Calculated properties

TiAl2SrO6 (No. 15) by GGA-PBEsol => cell volume per atom 13 Å3/atom
nickel monosilicide (No. 59) by TM => cell volume per atom 11 Å3/atom [lab value: NiSi (Pnma): volume 12.15 Å³/atom (diffraction)]